First-principles data

TiSnS3Se (P3m1) by MS2 (remark: doubtful: the gap is so narrow that the bands may be inverted) → harmonic average of the effective mass of holes over crystal directions 0.207 m0
BaCdS2 (R-3m), at 6 GPa by PBEsol → calculated minimum direct band gap 1.991 eV
Cs2AgBiIBr5 (I4mm), at 6 GPa by SCAN → conduction-band effective mass 0.26 m0
beta-brass (CuZn) by PBE → D(E) averaged from about 0.2 eV below to about 0.2 eV above EF 0.252 states/eV per atom, mean magnitude of the group velocity on the Fermi surface 13.40 10⁵ m/s, GH 32.97 GPa, aggregate Young's modulus Y (VRH) 90.50 GPa, elastic modulus C11 125.6 GPa, elastic modulus C12 114.9 GPa; vs expt.: shear modulus = 36.9 GPa (298 K, Hill average of single-crystal elastic constants, ultrasonic), C11 = 129.1 GPa (single crystal), C12 = 109.7 GPa (bcc, single crystal, ordered); CuZn (bcc): Young's modulus = 98.067 GPa (polycrystal)
GaAlAsSb (Pmm2), -3% biaxial strain in the (001) plane, other dimensions held by PBE (remark: without LO-TO splitting) → highest-frequency Γ mode without LO–TO splitting 359 cm-1
ordered TiSi0.5Ge0.5 (C2/m), +2% biaxial strain in the (001) plane by revPBE (remark: doubtful) → mean magnitude of the group velocity on the Fermi surface 3.627 10⁵ m/s
FeSb2 (Pa-3) by PBEsol → mass density 8.137 g cm⁻³, mean nearest-neighbour distance 2.575 Å, a-axis lattice constant 6.252 Å, shortest distance between iron and a neighbouring atom 2.575 Å; vs expt.: FeSb2 (loellingite, Pnnm): density = 8.154 g/cm³ (298 K)
CoPdSi2 (P4mm) by PBEsol → mass density 7.370 g cm⁻³, mean nearest-neighbour distance 2.339 Å, a-axis lattice constant 3.164 Å, lattice parameter c 4.986 Å, ⟨d⟩ from the Pd site to its 6 NNs 2.466 Å
In3GaSe3S (P3m1), -1.2% biaxial strain in the (0001) plane by vdW-DF-cx → calculated minimum direct band gap 0.559 eV
InGaSSe, nanosheet, -1% biaxial strain in its plane by PBE → electron affinity (EA) 4.55 eV
MnZnSe2 (R3m) by HSE06 (remark: not the ground state) → maximum local spin moment 4.423 μB
ordered Mg0.5Cd0.5S (I-42d) by PBEsol → calculated minimum direct band gap 2.105 eV
w-BN, -1% biaxial strain in the (11-20) plane by PBEsol → lowest zone-centre optic mode frequency (negative when imaginary) 468.4 cm-1, mean clamped-ion dielectric constant 4.625; vs expt.: unstrained BN (F-43m): electronic permittivity = 4.5
Ga2AlP3 (I-4m2), -0.8% biaxial strain in the (001) plane by GFN1-xTB (tight binding) → lowest zone-centre optic mode frequency (negative when imaginary) 86.73 cm-1
Ba2YTaO6 (P4/mmm), +1% uniaxial strain along [110] by PBE → calculated energy gap 2.46 eV; vs expt.: unstrained Ba2YTaO6 (Fm-3m): band gap = 4.6 eV (powder, diffuse reflectance)
NbO2 (Pa-3) by LDA → V/N 10.4 A^3/atom; vs expt.: NbO2 (I41/a): volume = 11.69 Å³/atom (diffraction)
Sb4O3S3 (C2) by MACE-MPA-0+D3(BJ) (machine-learned potential) → formation energy from the elements -0.85 eV/atom
B2 RuAl (Pm-3m) by r2SCAN → a-axis lattice constant 2.982 Å, mass density 8.019 g cm⁻³, mean nearest-neighbour distance 2.583 Å, shortest Al–neighbor distance in the first coordination shell 2.583 Å, longest Al–X distance (X = first-shell neighbor) 2.583 Å; vs expt.: a = 2.992 Å (quoted from Fleischer et al.), density = 7.87 g/cm³ (CsCl type (B2), theoretical density)
bcc Fe (Im-3m), +4.5% biaxial strain in the (111) plane by r2SCAN → D(E) averaged from about 0.2 eV below to about 0.2 eV above EF 0.695 states/eV per atom, mean magnitude of the group velocity on the Fermi surface 4.875 10⁵ m/s, spin polarisation of the electronic states near the Fermi level -59.24 %, maximum local spin moment 2.752 μB; vs expt.: unstrained Fe (Im-3m): ordered moment = 2.2 μB (for Fe, neutron scattering)
Sn2ScTaO6 (Pmm2) by r2SCAN+rVV10 → calculated minimum direct band gap 2.386 eV
SbVSe4 (P-6m2), -2% biaxial strain in the (0001) plane by LDA → D(E) averaged from about 0.2 eV below to about 0.2 eV above EF 0.493 states/eV per atom, spin polarisation of the electronic states near the Fermi level -24.85 %, maximum local spin moment 1.042 μB
Pb2SnTiO6 (Pmm2), +6.75% shear strain between [100] and [001] by PBE → conduction-band effective mass 0.88 m0
ordered InSb0.25P0.75 (P-43m), +1.6% biaxial strain in the (001) plane by LDA → mass density 5.136 g cm⁻³, mean nearest-neighbour distance 2.587 Å, shortest Sb–neighbor distance in the first coordination shell 2.730 Å, longest Sb–X distance (X = first-shell neighbor) 2.730 Å, out-of-plane strain ε⊥ for the (001) orientation -1.850 %
LuSc3Ga2Al2O12 (R3), +2.4% uniaxial strain along [0001], other dimensions held by SevenNet-0 (machine-learned potential) → energy difference ΔE with respect to the unstrained lattice 4.254 meV atom⁻¹, uniaxial stress σ (positive in tension) 5.278 GPa
WSiC2 (P3m1), +1.5% biaxial strain in the (0001) plane by PBEsol → D(E) averaged from about 0.2 eV below to about 0.2 eV above EF 0.254 states/eV per atom, mean magnitude of the group velocity on the Fermi surface 4.683 10⁵ m/s, energy difference ΔE with respect to the unstrained lattice 7.340 meV atom⁻¹, average in-plane normal stress (+ tensile, − compressive) 6.798 GPa
YMnNbO6 (P312) by r2SCAN → maximum local spin moment 2.850 μB
ordered Cd0.5Zn0.5Te (P-4m2) by LDA (remark: without LO-TO splitting) → highest-frequency Γ mode without LO–TO splitting 179 cm-1
Ti2O3 (R-3m), at 1.5 GPa by B3PW91 (remark: doubtful: the step to a band edge, which was taken from another method's bands, may not hold here) → calculated minimum direct band gap 2.436 eV
PdPt2Co3O6 (C2/m) by PBE → D(E) averaged from about 0.4 eV below to about 0.4 eV above EF 0.269 states/eV per atom
BaZrTi2O7 (Imma) by rigid-ion Morse (force field) → GH 89.97 GPa, aggregate Young's modulus Y (VRH) 227.8 GPa, Poisson's ratio (Voigt–Reuss–Hill average) 0.266, aggregate compressional wave velocity VP 7.355 km/s, transverse sound velocity vt of the polycrystalline aggregate 4.154 km/s, θD^el 590.7 K
wurtzite Si0.5Ge0.5 by PBE → V/N 22.1 A^3/atom
Sn4Ge4SeTe7 (Cm), -2.25% biaxial strain in the (100) plane, other dimensions held by r2SCAN → calculated energy gap 0.25 eV